{"formula": "LiPd3", "sg": "Pm-3m, No. 221", "case": "(111)-oriented surface, 6.7 Å thick film", "xc": "PBE", "surface formation energy [J m-2]": 1.16}
{"formula": "Mg2STe", "sg": "P3m1", "xc": "PBEsol", "calculated max. energy gap near EF [eV]": 1.541, "calculated E_LUMO − E_HOMO [eV]": 1.541}
{"formula": "CuCo", "sg": "P-6m2, No. 187", "case": "(11-20)-oriented surface, 4.9 Å thick film", "xc": "PBEsol", "surface formation energy [J m-2]": 2.31}
{"formula": "AgYO2", "sg": "P63/mmc", "case": "neutral Ag vacancy, 32-atom cell, from the pure elements", "xc": "PBEsol", "formation energy [eV]": 1.80}
{"formula": "low cristobalite (SiO2)", "case": "(001)-oriented surface, 15.5 Å thick film", "xc": "LDA", "surface formation energy [J m-2]": 2.29, "lab value": "SiO2 (phase not stated): mean surface energy = 0.287 J/m² (surface free energy in vacuo)"}
{"formula": "ordered In0.5Ga0.5N", "sg": "P3m1, No. 156", "case": "neutral In-on-Ga antisite (site 1 of 4), relative to the pure elements, supercell of 48 atoms", "xc": "PET-MAD-S 1.6+D3(BJ) (machine-learned potential)", "formation energy [eV]": 0.81}
{"formula": "ordered In0.5GaAl0.5O3", "sg": "R3, No. 146", "case": "neutral missing In atom, cell size N_atoms = 40", "xc": "PBEsol", "total spin moment ms of the cell [Bohr magnetons]": 2.999, "largest local spin magnetic moment μ_spin [Bohr magnetons]": 0.390}
{"formula": "Al2NiCo", "sg": "P21, No. 4", "case": "(100)-oriented surface, 9.1 Å thick film", "xc": "r²SCAN", "E_vac − EF [eV]": 4.61}
{"formula": "tetragonal ZrOS", "sg": "P4/nmm, No. 129", "case": "(100)-oriented surface, 7.2 Å thick film", "xc": "HSE06@PBE", "E_vac − E_CBM [eV]": 3.44}
{"formula": "VTiO4", "sg": "I-4m2, No. 119", "xc": "r²SCAN", "remark": "doubtful", "N(E) within ~0.4 eV of EF [states/eV per atom]": 0.429, "near-EF spin polarization [%]": 99.39}
{"formula": "ordered Y2In0.5Al0.5N3", "sg": "P3m1, No. 156", "case": "neutral In-on-Y antisite (site 4 of 4), cell size N_atoms = 36", "xc": "LDA", "calculated max. energy gap near EF [eV]": 1.012, "calculated E_LUMO − E_HOMO [eV]": 1.012}
{"formula": "InNiLi2", "sg": "F-43m, No. 216", "case": "neutral missing Ni atom, relative to the pure elements, supercell of 32 atoms", "xc": "PBE", "remark": "doubtful: it includes the strain energy of another functional's geometry", "formation energy [eV]": 0.44}
{"formula": "SnS2", "case": "Cl at the S position in a sheet, 1 out of 24", "xc": "r²SCAN", "E_vac − EF [eV]": 5.17}
{"formula": "Al5GaN6", "sg": "P31m", "case": "(10-10) surface, 9.4 Å film", "xc": "HSE06", "E_vac − E_CBM [eV]": 2.53}
{"formula": "ordered Ta0.8Nb0.2N", "sg": "P-6m2, No. 187", "case": "Mo at the Nb position, 1 out of 4", "xc": "r²SCAN+SOC", "N(E) within ~0.4 eV of EF [states/eV per atom]": 0.067}
{"formula": "ordered AlSe0.75S0.25", "sg": "Cm, No. 8", "case": "neutral Al-on-S antisite, cell size N_atoms = 32", "xc": "rev-vdW-DF2", "total spin moment ms of the cell [Bohr magnetons]": 0.998, "largest local spin magnetic moment μ_spin [Bohr magnetons]": 0.059}
{"formula": "HfTi4S5Se5", "sg": "P3m1", "xc": "LDA", "enthalpy of formation [eV per atom]": -1.33}
{"formula": "Li2HOI", "sg": "Pnma, No. 62", "case": "(001)-oriented surface, 9.7 Å thick film", "xc": "MACE-MPA-0 (machine-learned potential)", "surface formation energy [J m-2]": 0.21}
{"formula": "ordered Ge0.75Si0.25", "sg": "P3m1, No. 156", "xc": "PBE", "lattice parameter a [angstrom]": 4.014, "c-axis length [angstrom]": 13.15}
{"formula": "AlCdSrSi2", "sg": "P3m1, No. 156", "xc": "PET-OMat-S (machine-learned potential)", "volume [Å3/atom]": 24.5}
{"formula": "ordered Sn0.2Si0.8C", "sg": "P3m1, No. 156", "case": "neutral missing Si atom (site 3 of 4), cell size N_atoms = 30", "xc": "PBEsol+D3", "remark": "doubtful: the moment doesn't fit the electron count, so bands are partly filled on this k-mesh", "calculated max. energy gap near EF [eV]": 0.383, "calculated E_LUMO − E_HOMO [eV]": 0.000}
{"formula": "zinc blende CdS", "sg": "F-43m, No. 216", "xc": "PET-OMAD-S+D3(BJ) (machine-learned potential)", "volume [Å3/atom]": 24.0, "lab value": "volume = 24.81 Å³/atom (diffraction)"}
{"formula": "ordered Ba0.25Sr0.75Pb", "sg": "Cm, No. 8", "xc": "PET-OMat-S (machine-learned potential)", "bulk modulus B0 [GPa]": 27}
{"formula": "SnSi2Ge3", "sg": "P3m1, No. 156", "case": "(11-20)-oriented surface, d_slab = 8.1 Å, hydrogen termination", "xc": "PBEsol", "ionization potential (IP) [eV]": 4.53}